Simulation summary

r2SCAN+rVV10 gives In4ZrSe6 (P-3m1) an atomic volume of 28.4 Å³ per atom.

DFT-r2SCAN predicts that Ca3Co4Si4 (I-43m) has an atomic volume of 16.2 Å³ per atom.

DFT-PBEsol predicts that Ca5Ga2HI (I4/mcm) has an atomic volume of 25.7 Å³ per atom.

DFT-HSE06 predicts that Mg6TiO8 (C2) has an atomic volume of 9.9 Å³ per atom.

DFT-r2SCAN predicts that Ni17CuSn4Te2Se2 (P4mm) has an atomic volume of 14.0 Å³ per atom.

DFT-r2SCAN predicts that Li4MgN2 (C2/m) has an atomic volume of 10.6 Å³ per atom.

DFT-r2SCAN predicts that Ta4Mo9As4 (C2/m) (without spin polarization) has an atomic volume of 16.8 Å³ per atom.

DFT-r2SCAN gives ZrTiO4 (C2/c) an atomic volume of 10.6 Å³ per atom.

r2SCAN+rVV10 predicts that CsTa3Te3 (P63/m) has an atomic volume of 30.8 Å³ per atom.

DFT-r2SCAN predicts that Hf7Nb2N9 (Fm-3m) has an atomic volume of 11.4 Å³ per atom.

DFT-r2SCAN gives Ni5B3 (I4/mcm) an atomic volume of 8.4 Å³ per atom.

DFT-r2SCAN gives ZrNiSi (Pnma) an atomic volume of 14.8 Å³ per atom.

DFT-r2SCAN gives Gd14Cu13AuO42 (R-3) an atomic volume of 11.0 Å³ per atom.

rev-vdW-DF2 predicts that InSbO3 (R-3) has an atomic volume of 17.0 Å³ per atom.

r2SCAN+rVV10 gives ZnAlSbTe (Cc) an atomic volume of 28.7 Å³ per atom.

r2SCAN+rVV10 predicts that LiRhZnSn (F-43m) has an atomic volume of 15.0 Å³ per atom.

HSE06+D3 predicts that NaLiCdSnS4 (P2/c) has an atomic volume of 18.8 Å³ per atom.

DFT-r2SCAN gives CsBiO2 (C2/c) an atomic volume of 24.6 Å³ per atom.

DFT-r2SCAN predicts that Os2B (P63/mmc) has an atomic volume of 11.6 Å³ per atom.

DFT-r2SCAN predicts that SrB5C2N3 (Cmcm) has an atomic volume of 12.8 Å³ per atom.

DFT-r2SCAN predicts that Bi2Ge2O7 (C2/m) has an atomic volume of 14.8 Å³ per atom.

DFT-r2SCAN gives TlScHfSe4 (Pnma) an atomic volume of 25.5 Å³ per atom.

DFT-r2SCAN gives TaRuTe4 (C2/m) an atomic volume of 27.7 Å³ per atom.

DFT-r2SCAN gives SrTi2O5 (Cmcm) an atomic volume of 13.9 Å³ per atom. As measured, SrTi2O5 (Cmm2) has a volume of 24.65 Å³/atom (diffraction).